First-principles data

Compound, Symmetry, Case, Method, Atomic volume [Å³/atom], lab value
Nb2Ga, I4/mmm, -, WC, 16.8, -
AuLiCuPSe4, I-4, -, r2SCAN+SOC, 22.2, -
CsSiS3, P-1, -, PET-OMat-S (machine-learned potential), 29.3, -
LiAgIn2Se2S2, C2, -, HSE12s, 25.4, -
ScNi4Cu, F-43m, at p = 2 GPa, DFT (PBEsol), 12.0, -
PtZn3, Pmm2, -, r2SCAN meta-GGA, 14.1, -
zinc aluminate spinel, -, uniaxial strain ε = -0.75% along [110], DFT (PBEsol), 9.4, unstrained ZnAl2O4 (Fd-3m): volume = 9.44 Å³/atom (diffraction)
chalcopyrite silver indium telluride, -, -, AM05, 34.1, volume = 33.02 Å³/atom (diffraction)